Computed values

According to DFT (r2SCAN), tetragonal Mn2Fe5Al (No. 139) has a G-modulus of 59 GPa and a modulus of elasticity in tension of 155 GPa.
According to the study of a defect (r²SCAN, against HSE06's band edges, with one trapped carrier's self-interaction removed), copper on the zinc site in monoclinic MgZn2Se3 (No. 9) has a defect formation enthalpy at mid-gap EF under the growth conditions most favourable to the defect of 0.24 eV.
At the DFT (r2SCAN) level, Ba2Al7Si (P-4m2) shows a K0 of 55 GPa.
According to DFT (r2SCAN), triclinic Pm16MoSe7O48 (No. 2) has a density ρ of 6.57 g/cm^3 and an E_hull (compound itself excluded from the hull) of 59 meV atom⁻¹.
At the DFT (r2SCAN) level, cubic Ti7TaN8 (No. 225) shows a V/N of 9.6 Å³ per atom.
At the HSEsol level, thortveitite-type Sc2Ge2O7 (C2/m) shows a calculated minimum direct band gap of 6.46 eV, a calculated fundamental gap including spin–orbit effects of 6.42 eV, a density ρ of 4.30 g/cm^3 and an E_hull (compound itself excluded from the hull) of 17 meV atom⁻¹.
According to DFT (r2SCAN), the (20-23) surface of Hf2SnN MAX phase (P63/mmc) has a surface energy of 1.38 J/m2.
According to RPBE, the (11-20) surface of rhombohedral Zn4Se3S (No. 160) has a DFT-RPBE adsorption energy E_ads of H of 1.75 eV.
According to the study of adsorption in HSE06 (starting from r²SCAN's structures), the (221) surface of orthorhombic Pt5Ga3 (No. 65) has a CO adsorption energy (HSE06) of -1.528 eV.
At the DFT (r2SCAN) level, the (001) surface of tetragonal TiBe4 (No. 139) shows a surface energy of 2.52 J/m2.
According to DFT (r2SCAN), the (20-21) surface of hexagonal Mg2BiN (No. 194) has a surface energy of 0.79 J/m2.
According to DFT (r2SCAN), orthorhombic LaRhS3 (No. 62) has a density ρ of 5.73 g/cm^3, an E_hull (compound itself excluded from the hull) of 8 meV atom⁻¹ and an E_coh of 5.21 eV per atom.
According to DFT (PBEsol), cobalt at an interstitial site in orthorhombic Zr3GaC (No. 63) has a binding energy of a single interstitial Co atom of -1.66 eV, a ΔV on adding one Co atom of 13.3 Å^3 and a change in total magnetic moment of the cell on adding one Co atom of 0.00 μB.
According to r²SCAN+rVV10, beta-LiAsSe2 has a density ρ of 4.54 g/cm^3, an E_hull (compound itself excluded from the hull) of -22 meV atom⁻¹ and an E_coh of 3.16 eV per atom.
At the DFT (r2SCAN) level, the (1-10) surface of Sr8Zr7MoO24 (P-1) shows a surface energy of 1.34 J/m2.
At the the study of a defect (r²SCAN+rVV10, against HSE06's band edges) level, Li on Zn's site in Zn2TeSe (R3m) shows a defect formation enthalpy at mid-gap EF under the growth conditions most favourable to the defect of -0.17 eV.
At the r²SCAN+U level, tetragonal Mg7CoMo16O32 (No. 121) shows a density ρ of 5.58 g/cm^3 and an E_hull (compound itself excluded from the hull) of 1 meV atom⁻¹.
At the hybrid DFT (HSE06) level, Cu3AsS4 (Pmn21) shows a calculated minimum direct band gap of 0.94 eV and a calculated fundamental gap including spin–orbit effects of 0.94 eV. Experimentally, it has a smallest direct gap of 1.44 eV (optical and photocurrent spectra) and a band gap of 1.24 eV.
At the HSEsol level, cubic Pb15MgTe16 (No. 229) shows a V/N of 32.9 Å³ per atom.
At the DFT (r2SCAN) level, orthorhombic In3WO7 (No. 63) shows an E_form of -1.89 eV per atom.
At the DFT (r2SCAN) level, monoclinic GdCuS2 (No. 14) shows an E_form of -1.59 eV per atom.
According to DFT (r2SCAN), tetragonal dipotassium tellurate (No. 139) (spin polarization neglected) has a calculated minimum direct band gap of 2.70 eV.
At the DFT (r2SCAN) level, the (110) surface of weberite strontium pyroantimonate shows a surface energy of 1.21 J/m2.
According to DFT (r2SCAN), cubic Cs16Ag8LaSc7Br48 (No. 225) has a smallest principal value of the conduction-band effective mass tensor of 14.61 m0, an effective electron mass mn* in the direction of largest mass of 14.61 m0, an energy separation to the next conduction band at the CBM of 0.00 eV, a smallest vertical gap to the next band up among states near the conduction band edge of 0.00 eV, a magnitude of the exchange splitting of the conduction band edge of 0.00 eV and a mh* along the lightest direction of 0.94 m0.